First-principles data

Crystal	Space group	System	Theory	Remark	Result	measured
NaZrSe2	I4_1/amd	-	r2SCAN, for the best-conducting or the mean polarisation	above a zero of ε1 at 1.45 eV that is too damped to count	lowest plasmon energy ħω_p (highest-conductivity or averaged polarization) 17.88 eV	-
half-Heusler NbIrGe	-	gap: HSE06, wavelength: 365, period: 100, width: 30, height: 150	an index that was given by hand	a lower bound, with an index that was given by hand	wire-grid polarisation extinction ratio for 365 nm light 67.6 dB	-
Zr2BeBN	R3m	-	r2SCAN	-	incompressibility 211 GPa	-
Ag3TaO4	P4_122	-	r2SCANh	-	calculated band gap 2.0 eV	-
Ba3Al4O9	P-1	-	r2SCAN	-	modulus of rigidity 33 GPa; elastic modulus 86 GPa	-
AgAu2NbTe4	P-42m	temperature: 900, bands: hse06, carriers: electrons, doping: 19	phonons at Γ and the response to a field (r2SCAN+rVV10)	-	AMSET input static dielectric constant ε0 9.8; effective polar optical phonon energy 12 meV	-
LuBiAlTe3	P-3m1	-	optB88-vdW	-	ΔEf -0.7 eV atom⁻¹	-
NbFeSb	F-43m	-	Boltzmann equation in r2SCAN	-	proportion of κL due to wave-like phonon tunnelling at room temperature (Boltzmann equation, r2SCAN) 0.00 %; lattice thermal conductivity anisotropy ratio κ_max/κ_min at room temperature (BTE, r2SCAN) 1.00; r2SCAN BTE phonon thermal conductivity κph in the direction of poorest heat conduction at room temperature 30.50 W/m-K; mean relative phonon linewidth at room temperature (BTE, r2SCAN) 0.50 %; κl,avg (300 K, phonon BTE, r2SCAN) 30.50 W/m-K	thermal conductivity 17.3 W/(m K) (polycrystal, 99% dense, 295 K, less the electrons' part, laser flash)
Na4NpO5	I4/m	-	Boltzmann equation in r2SCAN+U	-	wave-like tunneling fraction of the lattice thermal conductivity at room temperature from the Boltzmann transport equation with r2SCAN+U 5.00 %; κ_lat anisotropy (most conductive over least conductive direction) at room temperature calculated with r2SCAN+U 1.5; r2SCAN+U average phonon linewidth-to-frequency ratio at room temperature 2.9 %	-
MgZnS2	R3m	temperature: 300, grain: 20	Boltzmann equation in PET-MAD, on a structure that the potential relaxed and DFT didn't	-	off-diagonal fraction κOD/κL at room temperature (phonon Boltzmann transport, MLFF) 0.79 %; τ_4ph⁻¹/τ_tot⁻¹ for heat-carrying phonons at room temperature (machine-learned potential, Boltzmann equation) 8.7 %; Λ50 at room temperature (phonon BTE, MLIP) 108.6 nm; κL along a at room temperature (MLIP, BTE) 19.66 W/m-K; phononic thermal conductivity κph parallel to the crystallographic b axis at room temperature from the BTE with a machine learning potential (MLP) 19.66 W/m-K; κL along c at room temperature (MLIP-BTE) 15.67 W/m-K	-
MnSi3P5	P1	-	HSE06	-	calculated minimum direct band gap 1.95 eV	-
GdCr2SbO6	Pc	gap: HSE06, wavelength: 589, thickness: 500	an independent-particle absorption spectrum (r2SCAN, shifted to HSE06's gap)	-	calculated optical absorption edge minus bandgap 0.29 eV; refractive index at 589 nm 2.42; birefringence at 589 nm 0.077	-
Pd3B2(11-23) slab	R-3c	-	r2SCAN	-	E_surf 1.4 J m⁻²	-
La2Bi4O9	C2	-	r2SCANh	-	ε(0) 37	-
Ba122 (BaFe2As2)	I4/mmm	-	r2SCAN	-	incompressibility 60 GPa	bulk modulus 65.7 GPa (tetragonal ThCr2Si2-type, 300 K, high-pressure synchrotron powder XRD)
Ti5WO13	C2	-	HSE06, of the electrons alone, at long wavelengths	-	n 2.411; optical anisotropy Δn 0.114	-
Mg2CoGaGe2(001) slab	P-4m2	treated as non-magnetic	r2SCAN	-	workfunction 3.5 eV	-
Zr3C2Cl2	P3m1	-	r2SCAN, from the optical spectrum	-	free-carrier plasma frequency ωp 1.99 eV	-
ordered Sn0.75Ge0.25Te(10-11) slab	R3m	-	r2SCAN+rVV10	-	E_surf 0.3 J m⁻²	-
K5(O2)Br3	P4/mmm	-	r2SCAN+rVV10	-	ρ 2.61 g/cm^3; decomposition energy (negative if stable) 28 meV atom⁻¹; cohesion energy 3.13 eV atom⁻¹	-
Al3Si9O3N13(10-10) slab	P6_3/m	-	r2SCAN	-	ionisation energy 6.1 eV	-
La2YMg2	I4/mmm	(001) surface	PBEsol	-	E_surf 0.9 J m⁻²	-
boron monosulfide (BS)	R3m	carriers: electrons, per-atom: 0.05	r2SCAN	-	superconducting critical temperature Tc with 0.05 added electrons per atom in r2SCAN 25.8 K; r2SCAN-based critical temperature for superconductivity in anisotropic theory under n-type doping of 0.05 electrons per atom 26.4 K; e-ph coupling parameter for 0.05 excess electrons per atom using the r²SCAN functional 0.90; logarithmic moment ω_log of the r2SCAN Eliashberg spectral function at a doping level of 0.05 e⁻/atom 36.3 meV	-
ordered Sn0.5Ge0.5S	P2_1/c	-	r2SCAN+rVV10	-	atomic volume 23 Å³/atom	-